First-principles data

Compound  Space group  Case  Functional  Result  observed
cadmium dibromide (CdBr2)  -  free-standing 2D crystal, +1% uniaxial strain in its plane, at right angles to a shortest lattice vector  BLYP  ionisation energy 7.20 eV  -
monoclinic C6Cl4O2  P2_1/c, monoclinic  -0.75% biaxial strain in the (001) plane  rVV10  hole conductivity effective mass (directional harmonic mean) 2.115 m_e; ΔE vs. the undeformed cell 0.102 meV atom⁻¹; average in-plane stress (tensile positive) -0.135 GPa  -
orthorhombic Al4Cu2Rh  Cmmm, orthorhombic  -  BEEF-vdW  DOS within ~0.2 eV of EF 0.258 states/eV per atom; Voigt–Reuss–Hill shear modulus 76.44 GPa; E_VRH 190.2 GPa; νH 0.244; polycrystalline longitudinal sound velocity 6.445 km s⁻¹; shear sound speed (polycrystalline) 3.748 km s⁻¹  -
VRuCoGa  F-43m  -  AM05  DOS within ~0.2 eV of EF 0.945 states/eV per atom; average Fermi velocity 1.762 10⁵ m/s; spin polarization ratio near the Fermi energy 75.89 %; largest atomic spin magnetic moment 0.682 μ_B  -
rhombohedral TcCsF6  R-3m, rhombohedral  -3% biaxial strain in the (0001) plane  PBEsol+DMFT  maximum PM-phase persistent d-shell moment 1.809 μ_B; max. instantaneous d moment 2.152 μ_B  -
RhSn2  Cmce  -1% biaxial strain in the (010) plane  HSE06 hybrid DFT  calculated bandgap energy 0.00 eV  unstrained RhSn2 (C16, I4/mcm): band gap 0 eV (a metal, no gap)
brannerite-type zinc metavanadate  C2/m, monoclinic  +1.5% biaxial strain in the (010) plane  r2SCAN meta-GGA  lattice parameter along the a axis 9.400 Å; b-axis length 3.457 Å; c 6.673 Å; ρ 4.349 g/cm³; mean nearest-neighbor separation 1.746 Å; distance from oxygen to the closest atom in its first coordination shell 1.674 Å  ZnV2O6 (C2/m): a = 9.245, b = 3.528, c = 6.573 Å (powder XRD, on the paper's own axes); unstrained ZnV2O6 (C2): density 4.38 g/cm³ (single crystal, X-ray density)
FeCo3N  Pm-3m  +2.4% uniaxial strain along [110]  DFT (PBEsol)  cell volume per atom 10.1 A^3/atom  -